| Formula | Symmetry | System | Method | V/N [Å^3/atom] | experimental value |
|---|---|---|---|---|---|
| AgInW2O8 | P2/c | -1.6% biaxial strain in the (001) plane | MACE-MPA-0 (machine-learned potential) | 13 | unstrained AgInW2O8 (P2/c): volume = 12.95 Å³/atom (diffraction) |
| ScMn6Ge6 | P6/mmm, #191 | +2% strain applied along the [1-100] axis | DFT (PBE) | 14 | unstrained ScMn6Ge6 (P6/mmm): volume = 14.33 Å³/atom (diffraction) |
| Lu2Si2O7 | C2/m | - | DFT (PBE) | 13 | volume = 12.51 Å³/atom (293 K, diffraction) |
| YAl3O6 | R3, #146 | - | DFT (PBEsol) | 10 | - |
| ordered CdS0.75Te0.25 | P3m1, #156 | - | Stillinger-Weber (force field) | 27 | - |
| ordered NiPdGe0.5Si1.5 | Pm, #6 | - | PET-OMat-S (machine-learned potential) | 14 | - |
| Sr2CuO3 | Immm, #71 | +0.75% strain applied along the [010] axis | SevenNet-0 (machine-learned potential) | 15 | unstrained Sr2CuO3 (Immm): volume = 14.54 Å³/atom (diffraction) |
| GaAlNP | Pmm2, #25 | - | PET-OMat-S (machine-learned potential) | 15 | - |